| crystal | symmetry | system | lab value | functional | remark | result |
|---|---|---|---|---|---|---|
| ScGaAlN3 | I4mm | under +3% shear between [110] and [001] | - | SCAN | doubtful | effective mass of electrons 0.31 m_0 |
| ordered Ta0.5Nb0.5Si | P-6m2 | - | - | PET-MAD-S 1.6 (machine-learned potential) | - | E_form 0.11 eV/atom |
| Pb2ZnTe3 | P-3m1 | - | - | DFT (PBEsol) | - | elastic constant C33 74.01 GPa; elastic constant C44 20.89 GPa; ν_VRH 0.360; speed of sound (longitudinal, polycrystalline) 2.937 km s⁻¹; polycrystalline shear wave velocity 1.373 km s⁻¹; elastic-constant Debye temperature T_D 148.8 K |
| Au2CuIn | P-6m2 | - | - | DFT (r2SCAN) | - | computed E_g 0.00 eV |
| B2 YAu | Pm-3m | - | - | DFT (r2SCAN) | - | electron-phonon resistivity at 300 K 26.3 micro-ohm cm |
| anatase (titanium dioxide) | - | pressure: 1.5 GPa | TiO2 (I41/amd) at ambient pressure: volume = 11.17 Å³/atom (diffraction) | DFT (PBEsol) | - | cell volume per atom 11.3 A^3/atom |
| Mg3NF3 | Pm-3m | +2.4% biaxial strain in (111), no Poisson relaxation | - | HSE06@PBE | - | computed E_g 4.82 eV |
| TiNbMoAl | F-43m | - | - | DFT (PBEsol) | without LO-TO splitting | ω_max(Γ) 331 cm⁻¹ |
| wurtzite beryllium oxide | P63mc | -1.5% biaxial strain parallel to (0001) | unstrained BeO (P63mc): density = 2.9 g/cm³ (293 K); unstrained BeO (hP4, P63mc): a = 2.7 Å | DFT (PBEsol) | - | lattice parameter a 2.654 Å; c 4.401 Å; theoretical density 3.093 g/cm3; nearest-neighbor distance averaged over all atoms 1.628 Å; distance from oxygen to the closest atom in its first coordination shell 1.628 Å; distance from oxygen to the furthest atom in its first coordination sphere 1.652 Å |
| AlB2-type tantalum diboride | P6/mmm | - | - | DFT (PBE) | - | DOS within ~0.4 eV of E_F 0.332 states/eV per atom |
| ordered Ta0.5Nb0.5N | P-6m2 | - | - | PET-OMat-S (machine-learned potential) | - | compression modulus 332 GPa |
| ScAgSe2 | P-3m1 | - | - | DFT (PBEsol) | - | direction-averaged hole mass m_h (harmonic mean) 0.233 m_0 |
| antifluorite potassium selenide | - | pressure: 1 GPa | K2Se (Fm-3m) at ambient pressure: volume = 37.69 Å³/atom (diffraction) | DFT (PBEsol) | - | cell volume per atom 34.8 A^3/atom |
| half-Heusler YNiSb | - | -1.5% axial strain in the [001] direction | unstrained YNiSb (F-43m): volume = 20.96 Å³/atom (diffraction) | DFT (LDA) | - | cell volume per atom 19.7 A^3/atom |
| TiPt2 | Cmmm | constrained to the TiAl2 lattice | - | DFT (PBEsol) | - | nearest-neighbor distance averaged over all atoms 2.748 Å; average Pt-site bond length (12 nearest neighbors) 2.800 Å |
| silver aluminate | P63/mmc | - | - | PET-OMAD-S (machine-learned potential) | - | average κ_L at room temperature 39.16 W m⁻¹ K⁻¹; phonon thermal conductivity κ_ph in the plane normal to c at room temperature 42.20 W m⁻¹ K⁻¹; lattice thermal conductivity in the c direction at room temperature 33.06 W m⁻¹ K⁻¹; lattice thermal conductivity (κ_xx + κ_yy + κ_zz)/3 at room temperature with one isotope per element 39.61 W m⁻¹ K⁻¹ |
| alpha-quartz SiO2 | P3121 | at 8 GPa | SiO2 (P42/mnm) at ambient pressure: optical gap = 8.75 eV (single crystal, 290 K, optical absorption threshold) | DFT (PBEsol) | - | computed minimum direct energy gap 6.286 eV |
| B2AsSb | P-4m2 | pressure: 4 GPa | - | DFT (PBEsol) | - | cell volume per atom 15.2 A^3/atom |
| Ti2Ag | I4/mmm | - | - | DFT (r2SCAN) | - | (ρλ)_ab 18.06 10⁻¹⁶ Ω m²; (ρλ)_c 10.78 10⁻¹⁶ Ω m² |
| rosiaite (lead metaantimonate) | - | - | - | PW91 | - | computed minimum direct energy gap 2.413 eV |
| B11 TiAg | P4/nmm | - | TiAg (P4/mmm): volume = 17.17 Å³/atom (diffraction) | DFT (r2SCAN) | - | cell volume per atom 17.1 A^3/atom |
| divanadium carbide | P-3m1 | - | density = 5.75 g/cm³ (Mo2C type, x-ray), a = 2.906, c = 4.597 Å (Mo2C type, pseudohexagonal) | DFT (PBEsol) | - | theoretical density 5.967 g/cm3; nearest-neighbor distance averaged over all atoms 2.004 Å; lattice parameter a 2.859 Å; c 4.478 Å; average V-site bond length (3 nearest neighbors) 2.004 Å |
| SrLa3Bi2 | Immm | - | - | vdW-DF | - | computed E_g 0.00 eV |
| lanthanum oxytelluride | I4/mmm | +4.5% biaxial strain parallel to (001) | unstrained La2O2Te (I4/mmm): a = 4.123, c = 13.096 Å (diffraction) | DFT (PBEsol) | - | lattice parameter a 4.266 Å; c 12.47 Å; theoretical density 6.403 g/cm3; nearest-neighbor distance averaged over all atoms 2.643 Å; distance from lanthanum to the closest atom in its first coordination shell 2.396 Å; distance from lanthanum to the furthest atom in its first coordination sphere 2.396 Å |